Simulation summary

tetragonal InGa2ScN4 (P-42m), -2% [100] uniaxial strain by MACE-MPA-0 (machine-learned potential) → average volume per atom 13.4 A^3/atom
orthorhombic W2MoO9 (Cmmm) by AM05 → calculated bandgap energy 0.28 eV
rhombohedral CdZnSe2 (R3m) by HSE06@PBE → calculated bandgap energy 1.58 eV [experiment: CdZnSe2 (alloy, F-43m): band gap 2.1 eV (experimental value quoted from Adachi's 2009 compilation)]
hexagonal K5LiSe3 (P-62m) by SevenNet-l3i5 (machine-learned potential) → heat of formation -1.03 eV per atom
Sr3Ti2ZrO9 (P4/mmm) by rigid-ion Morse (force field) → bulk modulus B 173 GPa
orthorhombic Hf3SiO8 (Cmmm) by CHGNet 0.3.0 (machine-learned potential) → average volume per atom 10.2 A^3/atom
zinc-blende NbN (F-43m) by r²SCAN → density of states N(E) averaged over approximately E_F ± 0.2 eV 0.691 states/eV per atom, average band velocity magnitude at E_F 3.692 10⁵ m/s, energy difference ΔE with respect to the P63/mmc phase 455.2 meV per atom
Ti2CoNi3Si6 (Amm2) by RPBE → density of states N(E) averaged over approximately E_F ± 0.4 eV 0.335 states/eV per atom
NiO2 (R-3m), started as R-3m by PBE+D3(BJ) → energy difference ΔE with respect to the I4/m phase -35.80 meV per atom
trigonal S (P3121) by GGA-PBEsol → static dielectric constant 5.7 [experiment: S (Fddd): static permittivity 4 (293 K, mean value)]
monoclinic WTi2SnS8 (C2/m) by GGA-PBEsol → average volume per atom 20.4 A^3/atom
trigonal TiWC (P3m1) by GGA-PBE → density of states N(E) averaged over approximately E_F ± 0.2 eV 0.326 states/eV per atom, average band velocity magnitude at E_F 2.243 10⁵ m/s
tetragonal scheelite BiVO4 (I41/a) by GGA-PBE → calculated minimum direct band gap 2.221 eV
α-quartz SiO2 (P3221), ε_biax = -2.4% in the (0001) plane by Vashishta (force field) → average volume per atom 12.2 A^3/atom [experiment: unstrained SiO2 (P3221): volume 12.55 Å³/atom (diffraction)]
trigonal RuZrTiN3 (P3m1), in the HfZrTiN3 lattice by GGA-PBEsol → ⟨d_NN⟩ 2.120 angstrom, mean Ru-site bond distance (CN = 6) 2.211 angstrom
chalcopyrite AgInS2 (I-42d), +2% biaxial strain in the (110) plane by GGA-PBEsol → average volume per atom 24.3 A^3/atom [experiment: unstrained AgInS2 (I-42d): volume 24.16 Å³/atom (diffraction)]
monoclinic SiC (Cm) by PW91 → density of states N(E) averaged over approximately E_F ± 0.2 eV 0.168 states/eV per atom
rhombohedral Hf2Nb2VC5 (R3m), external pressure of 3 GPa by SCAN → calculated bandgap energy 0.00 eV
monoclinic Na2H2OS (Pm) by GGA-PBE → average volume per atom 15.1 A^3/atom
marcasite-type FeP2 by r²SCAN → calculated bandgap energy 0.68 eV [experiment: band gap 0.4 eV (C18)]
Mo3SSe5, sheet by HSE06@PBE → calculated bandgap energy 2.03 eV
trigonal InBNP (P3m1) by optB88-vdW → lowest optical phonon frequency at Γ (imaginary shown as negative) 24.89 1/cm
rhombohedral BaLaSn2O6 (R32), external pressure of 12 GPa by GGA-PBE → density of states N(E) averaged over approximately E_F ± 0.2 eV 0.106 states/eV per atom
trigonal Ga2AlAs2Sb (P3m1) by r²SCAN → heat of formation -0.39 eV per atom